First-principles data

| compound | space group | case | method | remark | result | lab value |
|---|---|---|---|---|---|---|
| Ag$_2$PbSi (silver lead silicide) | P6$_3$/mmc | - | MACE-MPA-0 (machine-learned potential) | - | min. optical phonon freq. at Γ (imag. as negative) -120.9 cm-1 | - |
| K2NiF4-type Ca$_2$SiO$_4$ | I4/mmm | (110)-plane biaxial strain: +2% | GGA-PBEsol | - | unit cell dimension a 3.589 Å; c-axis lattice parameter 11.84 Å; density 3.752 g/cc; average distance from each atom to its closest neighbor 1.967 Å; minimum first-shell coordination distance d$_{min}$ of Ca 2.360 Å; largest Ca–ligand distance in the first coordination shell 2.576 Å | unstrained Ca2SiO4 (I4/mmm): a = 3.564, c = 11.66 Å (powder); unstrained Ca2SiO4 (form I, monoclinic, P21/c): density = 3.27 g/cm³ |
| Ga$_3$P$_2$As | I$\bar{4}$m2 | at the lattice parameters of In$_3$P$_2$As | GFN1-xTB (tight binding) | - | bulk modulus 28 GPa | - |
| Sc$_2$AlN$_3$ (scandium aluminum nitride) | P$\bar{3}$m1 | +1.6% axial strain along [0001] at fixed cross-section | GGA-PBE | - | calculated bandgap energy 0.51 eV | - |
| HfZr5N6 | C2/m | +2% biaxial strain in the (100) plane | PET-OMAD-S (machine-learned potential) | - | strain energy per atom 12.66 meV/atom; mean in-plane stress σ$_∥$ (positive = tensile) 8.480 GPa | - |
| PbSiGe$_2$ | Pmm2 | at the lattice parameters of SnSiGe$_2$ | GGA-PBE | doubtful | DOS within ~0.2 eV of E$_F$ 0.078 states/eV per atom | - |
| B2 MnHg | - | +0.5% uniaxial deformation along [001] | GGA-PBEsol | - | density 12.55 g/cc; average distance from each atom to its closest neighbor 2.800 Å; minimum first-shell coordination distance d$_{min}$ of Mn 2.800 Å; largest Mn–ligand distance in the first coordination shell 2.800 Å; mean transverse strain ε$_{trans}$ -0.252 % | - |
| Ta$_2$Fe$_3$Ga intermetallic | P6$_3$/mmc | - | PET-OMat-S (machine-learned potential) | - | volume per atom 13.6 Å³ per atom | - |
| Ta$_2$Ru$_2$IrCo$_3$ intermetallic | C2/m | +1.5% equibiaxial strain in (001), other strain components zero | PET-MAD-S 1.6 (machine-learned potential) | - | strain energy per atom 11.00 meV/atom; mean in-plane stress σ$_∥$ (positive = tensile) 8.466 GPa | - |
| Pb2SSe | P4/nmm | - | DFT-LDA | - | min. optical phonon freq. at Γ (imag. as negative) 29.56 cm-1 | - |
| Ga$_2$SbCl | P$\bar{6}$m2 | - | rev-vdW-DF2 | - | density 4.335 g/cc; average distance from each atom to its closest neighbor 2.619 Å; unit cell dimension a 3.657 Å; c-axis lattice parameter 19.62 Å; avg. 1NN shell distance (Ga site) 3.119 Å | - |
| Mg$_2$CdZnS$_4$ (magnesium cadmium zinc sulfide) | Cm | - | DFT-LDA | - | E$_{form}$ -1.16 eV atom⁻¹ | - |
| SnMoS$_4$ (tin molybdenum sulfide) | P$\bar{6}$m2 | pressure: 1.5 GPa | PBE+D3(BJ) | - | unit cell dimension a 3.350 Å; c-axis lattice parameter 11.61 Å; density 5.043 g/cc; average distance from each atom to its closest neighbor 2.493 Å; ⟨d$_{NN}$⟩ (Sn site, 6-fold coordination) 2.539 Å | - |
| Pb$_2$SnTiO$_6$ (lead tin titanium oxide) | P4/mmm | pressure: 4 GPa | PET-OMAD-S (machine-learned potential) | - | volume per atom 12.5 Å³ per atom | - |
| Ga4InAlN6 | Cm | - | AM05 | - | calculated direct band gap 1.594 eV | - |
| TiSiO$_4$ | F$\bar{4}$3m | (001)-plane biaxial strain: +0.75% | LDA+U | - | volume per atom 20.6 Å³ per atom | - |